First-principles data

Measurements on TlZrF5 (P21/c) find a density of 6.12 g/cm³ (single crystal). According to r2SCAN meta-GGA, TlZrF5 (space group P21/c) has a hull distance of 0.0 meV/atom, a cohesive energy Ec of 5.23 eV atom⁻¹, a crystallographic density Dx of 6.18 g/cm3 and a DFT+SOC formation energy of -3.465 eV atom⁻¹.
At the r2SCAN+rVV10 level, TaMoSe4 (space group P-6m2) shows an unscreened Drude ħω_p of 1.67 eV, a smallest eigenvalue of the unscreened plasma frequency tensor of 0.47 eV, a lowest plasmon frequency of 21.28 eV, an interband transition threshold of 1.10 eV, a fraction of incident sunlight absorbed by an opaque specimen of 65 % and a T_vis of a 10 nm film of 41 %.
At the HSE06 hybrid DFT level, RbK3(SeO4)2 (space group #164) shows a calculated band-gap energy of 5.77 eV.
At the r2SCAN+rVV10 shifted to the HSE06 gap level, Bi2Sn3S6 (space group C2/m) shows a refractive index at 589 nm at 8° to the c axis of 3.84, a 589 nm index of refraction with vibration direction approximately normal to (100) of 4.62 and a RI at 589 nm (along b) of 4.84.
According to r2SCAN+rVV10, C10H18O4 (space group #2) has a hull distance of 134 meV/atom, a cohesive energy Ec of 4.45 eV atom⁻¹ and a crystallographic density Dx of 1.30 g/cm3.
At the r2SCAN+U+rVV10 level, (NH4)2Mn(H2P2O7)2·2H2O (space group P-1) shows a number of electrons in occupied 2p states per N atom of 4.2, a VBM-referenced center of mass of the occupied N 2p partial DOS of -8.44 eV, a number of electrons in occupied 1s states per H atom of 0.4, a VBM-referenced center of mass of the occupied H 1s partial DOS of -8.63 eV, a number of electrons in occupied 3d states per Mn atom of 5.2 and a VBM-referenced center of mass of the occupied Mn 3d partial DOS of -1.86 eV.
At the r2SCAN meta-GGA level, NiP4 (space group #12) shows an average volume per atom of 15.5 Å3/atom.
According to r2SCAN meta-GGA, Y2NiGe4 (space group Amm2) has a DOS at the Fermi level of 0.32 per eV per atom.
According to HSE06 hybrid DFT, NaPbCuO4 (space group Imma) has a calculated band-gap energy of 1.42 eV.
At the r2SCAN meta-GGA level, Y5AuSe4 (space group I4/m) shows a nearest-neighbour bond length d(Y–Au) of 2.85 angstrom and a nearest-neighbour bond length d(Y–Se) of 2.89 angstrom.
According to r2SCAN meta-GGA, Sr2CoPN (space group #11) has an average electron effective mass of 3.30 mₑ.
At the r2SCAN meta-GGA level, YSc2AlO (space group #123) shows a CIELAB lightness of 80, a color coordinate a* of 0.00, a CIELAB yellow-blue coordinate b* of 3 and a CIE 1976 a,b chroma of 3.
According to HSE06 hybrid DFT, LaCrO4Cl (space group #12) has a calculated minimum vertical gap between the valence and conduction bands of 3.15 eV and a calculated E_gap with SO coupling of 2.86 eV.
At the r2SCAN meta-GGA level, Fe2Ni5Al (space group #139) shows a calculated band-gap energy of 0.00 eV.
At the r2SCAN+rVV10 level, La4Pd3Te8 (space group #115) shows a real dielectric function ε1(633 nm) of 11 and an imaginary part of the relative permittivity at 633 nm of 12.
According to r2SCAN shifted to the HSE06 gap, Li4HoEr3S8 (space group #166) has a n(0) of 2.32, a high-frequency dielectric constant ε∞ of 5.40, a n at 589 nm of 2.44, a Δn(λ → ∞) of 0.095, a birefringence at 589 nm of 0.118 and a V-number of 16.
According to r2SCAN+U+rVV10, Cu2NpCl6 (space group P21/c) has a formation energy per atom of -1.50 eV atom⁻¹.
According to r2SCAN meta-GGA, NdNiAl (space group #189) has an average Bader volume per Nd atom of 20.0 Å3, an average Bader volume per Ni atom of 22.2 Å3 and an average Bader volume per Al atom of 15.5 Å3.
At the r2SCAN+rVV10 shifted to the HSE06 gap level, SrIn2Te2Se2 (space group #66) shows a n (E ∥ a, λ = 589 nm) of 3.16, a RI at 589 nm (along b) of 3.01 and a refractive index n in the crystallographic c direction at λ = 589 nm of 2.65.
At the r2SCAN+U shifted to the HSE06 gap level, BiMn3O8 (space group P4332) shows a 589 nm absorption coefficient due to k-conserving transitions of 0.53 per μm and a photovoltaic efficiency limit of a 0.5 μm film from direct optical transitions of 13.6 %.
According to r2SCAN meta-GGA, CaLa2YRu (space group #123) has a DOS at the Fermi level of 0.95 per eV per atom.
According to r2SCAN meta-GGA, Pd3AgGa2 (space group #123) has an interband contribution to ε2 at 3 eV of 7.5 and an interband contribution to ε2 at 5 eV of 6.3.
According to HSE06 hybrid DFT, BaMgSn (space group #129) has a calculated band-gap energy of 0.00 eV.
According to r2SCAN+U, double perovskite NiMnIn2O6 has a density of states effective mass for electrons of 1.5 mₑ, a CB effective density of states at room temperature of 4.8e+19 per cm³, a splitting between the lowest CB and the next like-spin CB of 0.18 eV, an absolute energy difference between the majority- and minority-spin conduction band edges of 0.48 eV, an effective hole mass of 1.6 mₑ and a m*_DOS,h of 1.5 mₑ.
At the r2SCAN+rVV10 level, C20H6F10N2 (space group P-1) shows a single-crystal elastic constant C44 of 6.5 GPa, a single-crystal elastic constant C55 of 10.1 GPa, a single-crystal elastic constant C66 of 15.9 GPa, a single-crystal elastic constant C14 of 6.2 GPa, a single-crystal elastic constant C15 of 9.1 GPa and a single-crystal elastic constant C16 of 10.6 GPa.
Measurements on Lu2SiO5 (C2/c) find an optical gap of 6.6 eV (8 K). At the GW (G0W0@r2SCAN) level, Lu2SiO5 (space group P21/c) shows a calculated minimum vertical gap between the valence and conduction bands of 7.66 eV, a spectral weight of the quasiparticle peak at the VBM of 0.80, a QP renormalization factor Z_CBM of 0.85, a calculated E_gap with SO coupling of 7.15 eV and a calculated spin-orbit-corrected direct band-gap energy of 7.44 eV.
At the r2SCAN meta-GGA level, Ba7Ge6 (space group #62) shows an average volume per atom of 35.2 Å3/atom.
At the r2SCAN shifted to the HSE06 gap level, Ba4CdRe2O12 (space group #160) shows a photon energy hν at the 1 per micron onset of direct absorption of 3.36 eV, a calculated absorption threshold measured from the band-gap energy of 0.03 eV, a photon energy hν at the 10 per micron onset of direct absorption of 3.86 eV, a 589 nm absorption coefficient due to k-conserving transitions of 0.00 per μm and a photovoltaic efficiency limit of a 0.5 μm film from direct optical transitions of 2.0 %.
According to r2SCAN meta-GGA, Cs2TcF7 (space group #15) has a number of electrons in occupied 5p states per Cs atom of 6.0, a VBM-referenced center of mass of the occupied Cs 5p partial DOS of -6.26 eV, a number of electrons in occupied 4d states per Tc atom of 4.2, a VBM-referenced center of mass of the occupied Tc 4d partial DOS of -4.33 eV, a number of electrons in occupied 2p states per F atom of 5.6 and a VBM-referenced center of mass of the occupied F 2p partial DOS of -3.56 eV.
At the r2SCAN meta-GGA level, KSc(SeO4)2 (space group #12) shows a density of states effective mass for electrons of 2.5 mₑ, a CB effective density of states at room temperature of 1e+20 per cm³, an energy offset of the second conduction band from the first of 0.98 eV, an effective hole mass of 3.6 mₑ, a m*_DOS,h of 6.3 mₑ and a valence-band effective DOS at room temperature of 4e+20 per cm³.
According to r2SCAN+U, MnSn2TeO8 (space group #65) has a logarithmic volume derivative of the magnetic moment of 0.04 and an incompressibility K of 184 GPa.
At the r2SCAN meta-GGA level, Ba2Au4AlSi3 (space group #115) shows an interband contribution to ε2 at 3 eV of 9.9 and an interband contribution to ε2 at 5 eV of 6.2.